Formula & Symmetry & System & Theory & Result & lab value \\
\hline
Hf₂PtZn intermetallic & P4mm & - & revPBE & formation energy -0.62 eV/atom & - \\
alpha-Ta₂C & P-3m1 & - & DFT (PBEsol) & a 3.098 angstrom; lattice parameter c 4.924 angstrom; density 15.17 g/cm³; mean nearest-neighbor separation 2.180 angstrom; d_min(C–first shell) 2.180 angstrom; longest C–X distance (X = first-shell neighbor) 2.180 angstrom & a = 3.091 Å (α, hexagonal), density = 15.05 g/cm³ (Mo2C type, x-ray) \\
magnesium zinc oxide MgZn₃O₄ & Pm & at a pressure of 6 GPa & GW (G0W0@PBE) & calculated minimum direct band gap 2.617 eV & MgZn3O4 (alloy, P63mc): band gap = 3.83 eV (film, optical absorption) \\
Mn₄SiGe₃ & R3 & biaxial ε∥ = -1.5%, (11-20) plane & DFT (PBE) & mean atomic volume 12.8 A^3/atom & - \\
RhPtCuAl intermetallic & F-43m & at a pressure of 9 GPa & DFT (r2SCAN) & mean density of states in a window of roughly ±0.2 eV centred on EF 0.567 states/eV per atom; average band velocity magnitude at EF 4.621 10⁵ m/s & - \\
W₂SeTe₃ & P-3m1 & - & GLLB-SC & calculated E_gap 0.70 eV & - \\
Ag & - & - & GFN1-xTB (tight binding) & mean atomic volume 18.9 A^3/atom & volume = 17.05 Å³/atom (293 K, diffraction) \\
TaMoS₂Te₂ & P-6m2 & - & PBE+D3(BJ) & formation energy -0.72 eV/atom & - \\